Simulation summary

compound	space group	system	functional	remark	result	experimental value
Hf₉Cd₃CN₂	P-3m1, No. 164	-	PBEsol	-	enthalpy of formation -0.7 eV atom⁻¹	-
SnPt2S2Se4	P3m1	+1.5% uniaxial strain along [0001]	HSE06+D3(BJ)	-	calculated bandgap 0.0 eV	-
Ag₂MgZrSeS₃	Pm, No. 6	-	PET-MAD-S 1.6 (machine-learned potential)	-	Hill shear modulus 17.04 GPa; Young's modulus (Voigt–Reuss–Hill average) 46.70 GPa; ν_VRH 0.371; polycrystalline longitudinal sound velocity 4.120 km s⁻¹; transverse elastic wave velocity in the polycrystal 1.868 km s⁻¹; Debye temperature derived from elastic moduli 225.4 K	-
Bi	P63/mmc	-	PBEsol	-	V/N 30 Å3/atom	Bi (R-3m): volume 35.38 Å³/atom (diffraction)
AuGaSTe	R3m, No. 160	-	rev-vdW-DF2	-	V/N 25 Å3/atom	-
FeSbO4	I41md	-2.4% biaxial strain in the (001) plane	r2SCAN	-	calculated minimum direct band gap 1.362 eV	-
Ta2Ir	I4/mmm	+2% uniaxial strain along [001]	WC	-	V/N 17 Å3/atom	-
AuCuBi₂O₂S₂	P-4m2, No. 115	lattice parameters set to AgCuBi₂O₂S₂ values	N12-SX	-	calculated minimum direct band gap 1.323 eV; median ħω of optical transitions 5.009 eV	-
Rh₂CoGe	I4/mmm, No. 139	-	LDA	-	enthalpy of formation -0.2 eV atom⁻¹	-
magnesium metagermanate	R3, No. 146	ordered R3 structure with 88% unlike-atom pairs	PBEsol	-	calculated bandgap 2.7 eV	MgGeO3 (Pbca): optical gap 5.68 eV (polycrystal, 295 K, diffuse reflectance)
LaAuCu₂	R3m, No. 160	-	SevenNet-l3i5 (machine-learned potential)	-	Hill shear modulus 21.27 GPa; Young's modulus (Voigt–Reuss–Hill average) 58.71 GPa; energy relative to the Amm2 phase 36.63 meV/atom; ν_VRH 0.380; polycrystalline longitudinal sound velocity 3.423 km s⁻¹; transverse elastic wave velocity in the polycrystal 1.505 km s⁻¹	-
La₃Sc₃P₂As₃Sb	Cm, No. 8	-	r2SCAN	doubtful: it includes the strain energy of another functional's geometry	enthalpy of formation -1.5 eV atom⁻¹	-
LaPt₂GeSb	P4/nmm, No. 129	-	r2SCAN	-	enthalpy of formation -1.0 eV atom⁻¹	-
MgLi₂SiS₄	Aem2, No. 39	-	PBEsol	-	enthalpy of formation -1.0 eV atom⁻¹	-
Hf₄TaN₄	I4/m, No. 87	-	r²SCAN+SOC	-	density of electronic states g(E) within roughly 0.2 eV on either side of the Fermi level 0.264 states/eV per atom	-
C₅Cl₈F₄N₂O	C2/c, No. 15	-	rVV10	-	V/N 17 Å3/atom	-